{"formula": "orthorhombic KSrP", "sg": "Pnma, no. 62", "xc": "r²SCAN", "volume per atom [A^3/atom]": 31.9}
{"formula": "Bi3Se4", "sg": "R-3m", "lab value": "volume 29.67 Å³/atom (diffraction)", "xc": "rev-vdW-DF2", "volume per atom [A^3/atom]": 29.1}
{"formula": "monoclinic Sr3Ir2O7", "sg": "P2/c, no. 13", "xc": "r²SCAN", "volume per atom [A^3/atom]": 13.2}
{"formula": "rhombohedral Ba2LaSbO6", "sg": "R-3, no. 148", "xc": "HSE", "volume per atom [A^3/atom]": 16.0}